According to WC, the Cd_i[0] defect in CdZnGe2O6 in No. 146 (40-atom supercell, referenced to the pure elements) (remark: doubtful: it includes the strain energy of another functional's geometry) has a formation energy of 3.98 eV. At the r²SCAN level, a neutral Sb vacancy (site 1 of 4) in Ga3Al2AsSb4 in Imm2 (50-atom cell, from the pure elements) shows a formation energy of 3.40 eV. When Li2O (Fm-3m) is measured, the volume is 8.19 Å³/atom (diffraction). According to PBEsol, Li2O in Fm-3m has a volume of 8.0 Å³ per atom. According to PBE+D3, N substituting for C (site 4 of 4) in SnSi5C6 in R3 (1 in 12) (remark: doubtful: it includes the strain energy of another functional's geometry) has a substitution energy of 0.66 eV. According to PBE, NbW(010) surface in No. 65 (slab thickness = 4.6 Å) has a work function of 4.54 eV. At the LDA level, BaPtZnGa(11-20) surface in No. 160 (slab thickness = 8.8 Å) shows a work function of 2.65 eV. At the PBEsol level, CdHgS2(11-20) surface in No. 156 (slab thickness = 8.3 Å) shows an ionization potential of 5.91 eV. According to rVV10, Sn substituting for In in InGa3Se4 in P3m1 (1 in 4) has a calculated gap between filled and empty levels of 0.000 eV. At the WC level, a neutral Nb-on-Ge antisite in NbGe2 in P3212 (27-atom cell, Nb-rich) (remark: doubtful: it includes the strain energy of another functional's geometry) shows a formation energy of 0.90 eV. According to optB88-vdW, KMgScN2 in P-4m2 has a calculated widest gap near the Fermi level of 1.537 eV and a calculated gap between filled and empty levels of 1.537 eV. At the PBE level, TaPO5 in P4/nmm shows a mean electron effective mass of 1.48 electron masses. When the (110) surface of GaP (F-43m) is measured, the electron affinity is 3.74 eV ((110) face, photoemission ionisation energy less the band gap). At the PBEsol level, the (110) surface of zinc-blende GaP in F-43m (21.1 Å film) shows an electron affinity of 4.33 eV.